Computed values

Compound, Space group, System, Method, Remark, Result, experiment
InAl7Si16O40(O2)4, P1, -, HSE06, -, theoretical band gap with spin-orbit coupling 5.44 eV, -
monoclinic BaGa2Ge2O8, C2/c, -, HSE06, -, theoretical band gap 5.33 eV, -
monoclinic UFeZn2, P21/m, -, r2SCAN, -, energy of formation -0.11 eV/atom, -
HfCuGe, Pnma, (210) surface, the study of adsorption in HSE06 (starting from r²SCAN's structures), -, adsorption energy of O by HSE06 -1.002 eV, -
tetragonal CuHg2AlS4, I-4, -, DD-r²SCANH with spin-orbit coupling, -, theoretical band gap 1.30 eV, -
Ti4In3, I4/mmm, -, r2SCAN, -, net moment 0.00 μB/atom, -
monoclinic CoMoC2O4N2H8, P21/c, -, r2SCAN, -, energy of formation -0.77 eV/atom, -
OsAl, Pm-3m, (210) surface, r2SCAN, -, surface energy 2.84 J/m2, -
Ba3In2Sn3, Cmcm, -, PBEsol, -, volume 34.1 Å³/atom, -
monoclinic Cu2HgSiTe3Se(110) slab, Cm, -, r²SCAN+rVV10, -, surface energy 0.49 J/m2, -
LiSr2MgSn2, P21/c, -, r2SCAN, -, net moment 0.00 μB/atom, -
orthorhombic NdPtSn, Pnma, -, r2SCAN, -, mean energy of a set of vacancies 1.73 eV, -
realgar (arsenic(II) sulfide), -, Ga_i center, "the study of a defect (r²SCAN+rVV10, against HSE06's band edges)", -, "defect's formation energy in mid-gap, under the growth that favours it 2.66 eV; interstitial's formation energy in mid-gap, from its element 1.11 eV", -
orthorhombic GdTeI, Pmmn, -, r²SCAN+rVV10, -, largest atomic moment 7.02 μB; magnetisation 0.00 T; lead of parallel spins over the best other order -4 meV per magnetic atom, -
La4Ti3O12, R-3, -, r²SCAN+U, -, theoretical band gap 3.53 eV, "band gap = 3.95 eV (powder, diffuse reflectance onset)"
monoclinic Mo13O33, C2, -, r2SCAN, the magnetic order is undecided, net moment 0.01 μB/atom, -
Zr3ZnS, Cmcm, -, HSE06, -, theoretical band gap 0.00 eV, -
hexagonal KInMo6S6, P-6, -, r2SCAN, -, elongation of the equilibrium shape 7.1; flatness of the equilibrium shape 1; share of the equilibrium shape on its main form of face 89 %; mean surface energy of the equilibrium shape 0.22 J/m²; formation energy of a 5 nm particle -0.725 eV per atom; sphericity of the equilibrium shape 0.65, -
tetragonal PrPt2In6Sn, I4/mmm, -, r²SCAN+rVV10, 4f moments left out, net moment 0.00 μB/atom, -
Ba2Ag2Te3, C2/m, -, HSE06, -, theoretical band gap 1.97 eV, -
orthorhombic Sr8Pd23NbO32, Imm2, -, r2SCAN, -, net moment 0.00 μB/atom, -
half-Heusler MgCuSb, -, -, r²SCAN+rVV10, -, shear modulus 45 GPa; Young's modulus 113 GPa, -
triclinic La10Bi8O27, P1, -, r2SCAN, -, energy of formation -2.66 eV/atom, -
orthorhombic Pb15ZnZr16O48, Imm2, -, HSE06, -, volume 14.5 Å³/atom, -